Simulation summary

- BaSrHf2O6 (P4/mmm, tetragonal): SevenNet-0 (machine-learned potential) E_f -3.4 eV/atom
- LiGaAsI (R3m, rhombohedral): PBE cell length a 4.139 Å, cell length c 22.44 Å
- Al2SeS, nanosheet: LDA electron affinity (EA) 4.0 eV
- PtGe2 (platinum digermanide) (Pnnm, orthorhombic), (010) slab, 15.5 Å thick: optB88-vdW WF 4.6 eV
- CaFeOS (P63mc, hexagonal): r2SCAN+rVV10 (remark: not the ground state) mean density of states in a window of roughly ±0.4 eV centred on E_F 0.469 states/eV per atom, spin polarization near E_F -99.83 %, maximum atom-resolved spin moment 3.091 μB
- CdHgS2 (R3m, rhombohedral), (11-20) slab, 8.3 Å thick: LAK (remark: doubtful: it includes the strain energy of another functional's geometry) surface energy σ 0.4 J/m^2
- MgZn3O4 (Pmm2, orthorhombic), point defect V_{Mg}^{0}, biaxially strained by -1% in the (001) plane, cell of 32 atoms: PBEsol average outward displacement of the defect's nearest neighbors 0.188 Å, maximum atomic displacement in the host lattice 0.198 Å
- Ge2SiC (Cm, monoclinic), point defect V_{Ge}^{0} (next to 4 Ge), 32-atom cell, chemical potentials of the pure elements: optB86b-vdW (remark: doubtful: it includes the strain energy of another functional's geometry) E_f 0.0 eV
- Li2GeO3 (Cmc21), (100) surface, 9.6 Å film: PBEsol E_vac − E_VBM 6.2 eV
- VMnB2 (Amm2, orthorhombic): PBEsol mean density of states in a window of roughly ±0.2 eV centred on E_F 0.693 states/eV per atom, ⟨v_F⟩ 2.681 10⁵ m/s, spin polarization near E_F 34.52 %, G_Hill 199.9 GPa, E_Hill 483.6 GPa, maximum atom-resolved spin moment 1.267 μB
- Si3GeSn2 (P3m1): LDA (remark: doubtful) mean density of states in a window of roughly ±0.2 eV centred on E_F 0.057 states/eV per atom
- LaCo2B2 (I4/mmm, tetragonal), (100) slab, 3.6 Å thick: r2SCAN WF 3.4 eV
- YScInN3 (Imm2, orthorhombic), (010) slab, 4.7 Å thick: PBE surface energy σ 0.8 J/m^2
- Ga2AlPAs2 (I-4m2), (100) surface, 7.9 Å film: PBEsol calculated lowest direct band-gap energy E_dir 1.450 eV
- Al3P2As (Imm2, orthorhombic): HSE06@PBE calculated E_gap 2.1 eV
- VCoSi (Pnma, orthorhombic): PET-OMat-S (machine-learned potential) atomic volume 12 A^3/atom; vs observed: volume = 12.23 Å³/atom (293 K, diffraction)
- willemite-II trisilicon tetranitride, vanadium at the Si position, 1 of 12 replaced: AM05 (remark: doubtful: it includes the strain energy of another functional's geometry) energy of substitution 1.7 eV
- Ga3AlS6 (Cm, monoclinic), (010) slab, 5.5 Å thick: PBE average nearest-neighbour interatomic distance 2.268 Å, slab thickness between the outermost nuclei 6.425 Å, shortest nearest-neighbor distance 2.196 Å
- hexagonal Rb3Sb (P63/mmc), (0001) surface, 5.6 Å film: PET-OMAD-S (machine-learned potential) surface energy σ 0.2 J/m^2
- ScAlO3 (scandium orthoaluminate) (R3c, rhombohedral), (11-20) slab, 10.1 Å thick: r2SCAN surface energy σ 1.7 J/m^2
- CaGe2O5 (P-1): r2SCAN E_f -2.3 eV/atom
- MoPt (Pmma), (100) surface, 11.2 Å film: PBE WF 5.1 eV
- CdO (cadmium monoxide), (10-10) surface slab, approximately 12 Å thick: vdW-DF-C09 electron affinity (EA) 5.2 eV
- orthorhombic perovskite barium lead oxide, point defect H_{i}^{0}, 30-atom cell, chemical potentials of the pure elements: MACE-MPA-0 (machine-learned potential) E_f -1.2 eV
- monoclinic hafnium(IV) oxide (P21/c, monoclinic), (001) slab, 7.9 Å thick: PBE electron affinity (EA) 2.8 eV; vs observed: HfO2 (phase not stated): electron affinity = 2.7 eV
- KLuS2 (potassium lutetium sulfide) (R-3m, rhombohedral), point defect S_{i}^{0}, 28-atom cell, chemical potentials of the pure elements: r2SCAN (remark: doubtful: it includes the strain energy of another functional's geometry) E_f 1.6 eV
- CdZn4S4Se (R3m), (11-20) surface, 7.9 Å film: PBE electron affinity (EA) 3.9 eV
- brucite H2MgO2: SevenNet-l3i5+D3(BJ) (machine-learned potential) atomic volume 8 A^3/atom; vs observed: volume = 8.15 Å³/atom (diffraction)
- tetragonal scheelite bismuth vanadium tetraoxide, (001) slab, 8.7 Å thick: PBE+U surface energy σ 0.5 J/m^2
- ScInN2 (Pmn21, orthorhombic), point defect O_{N} (next to 1 In and 3 Sc), 1 of 16 replaced: AM05 (remark: doubtful: it includes the strain energy of another functional's geometry) energy of substitution -2.2 eV
- SnSSe (P3m1, trigonal), nanosheet, 5-layer-thick film: PBE+D3(BJ) cleaving energy 0.4 J/m^2
- CdBe4S3Se2 (R3m), (11-20) surface, 7.2 Å film: LAK (remark: doubtful: it includes the strain energy of another functional's geometry) surface energy σ 0.3 J/m^2